BEEF-vdW gives Co1 Rh1 Ta1 Zn1 (I-4m2) a mean atomic volume of 14.1 Å3/atom.

DFT-LDA gives zinc selenide (I-43m) a mean atomic volume of 27.8 Å3/atom. Measurements on ZnSe (F-43m) find a volume of 22.55 Å³/atom (diffraction).

r2SCAN+D3(BJ) predicts that Hf1 O5 Se1 Zr1 (Pm) (uniaxially strained by -1.5% along [010]) has a mean atomic volume of 13.2 Å3/atom.

PET-MAD-S 1.6+D3(BJ) (machine-learned potential) predicts that ordered In0.4Al0.6N (C2/m) (-1% equibiaxial strain in (001)) has a mean atomic volume of 9.8 Å3/atom.

HSE06 hybrid DFT gives As1 P3 S4 Sc8 (R-3m) a mean atomic volume of 18.3 Å3/atom.

SevenNet-0 (machine-learned potential) predicts that As2 Ni2 Yb1 (I4/mmm) (+1% equibiaxial strain in (100)) has a mean atomic volume of 16.5 Å3/atom.

SevenNet-0 (machine-learned potential) predicts that Hf3NbAl12 (Im-3m) has a mean atomic volume of 16.8 Å3/atom.

r2SCAN meta-GGA predicts that Ba2 Ge1 Si1 Sr2 (P-4m2) has a mean atomic volume of 40.3 Å3/atom.

MACE-MPA-0 (machine-learned potential) gives Cd2 Mg2 Se5 Zn1 (Cm) a mean atomic volume of 27.6 Å3/atom.

r2SCAN meta-GGA predicts that TaCoSi (Pnma) has a mean atomic volume of 13.1 Å3/atom.

HSE06 hybrid DFT gives Li1 Lu2 Nb1 O6 (P2_1/c) (-1.6% equibiaxial strain in (010)) a mean atomic volume of 11.4 Å3/atom.

DFT (PBEsol) predicts that Pb2STe (P4/mmm) has a mean atomic volume of 29.9 Å3/atom.

PET-OMat-S (machine-learned potential) predicts that In1 Nb1 Ru1 Sc1 (P4mm) (uniaxially strained by +1.6% along [100]) has a mean atomic volume of 19.1 Å3/atom.

r2SCAN+D3(BJ) gives Sb4 Se3 (R-3m) (-1.5% equibiaxial strain in (0001)) a mean atomic volume of 28.1 Å3/atom.

HSE06 hybrid DFT gives HgZn2Cd2STe4 (P1) a mean atomic volume of 30.4 Å3/atom.

MACE-MPA-0+D3(BJ) (machine-learned potential) gives N1 S2 (P4_2nm) a mean atomic volume of 19.7 Å3/atom.

r2SCAN+rVV10 gives S1 Se2 Sn3 Te3 (P3m1) a mean atomic volume of 28.8 Å3/atom.

PET-OMAD-S (machine-learned potential) predicts that Hf3 O1 Pb1 (Cmcm) has a mean atomic volume of 17.6 Å3/atom.

SevenNet-0 (machine-learned potential) gives Ti2AlC MAX phase (uniaxially strained by -1% along [1-100]) a mean atomic volume of 13.9 Å3/atom.

DFT (PBEsol) predicts that VO (P-62m) (remark: doubtful) has a mean atomic volume of 9.4 Å3/atom. Experimentally, VO (Fm-3m) has a volume of 8.57 Å³/atom (diffraction).

EAM (force field) gives Ni5Al7 (Amm2) (remark: doubtful: it relaxed to a cell whose proportions differ from the given one's by over 8%) a mean atomic volume of 14.4 Å3/atom.

PET-MAD-S 1.6 (machine-learned potential) gives Ca3 Ga4 Si2 (C2/m) (uniaxially strained by -2% along [100]) a mean atomic volume of 21.6 Å3/atom.

DFT-LDA predicts that S2 Se4 Sn1 Ta2 (P3m1) has a mean atomic volume of 21.7 Å3/atom.

TM predicts that orthorhombic tridymite (SiO2) (C2221) (+0.8% biaxial strain in the (010) plane) has a mean atomic volume of 14.4 Å3/atom. Experiment gives unstrained SiO2 (C2221) a volume of 15.08 Å³/atom (diffraction).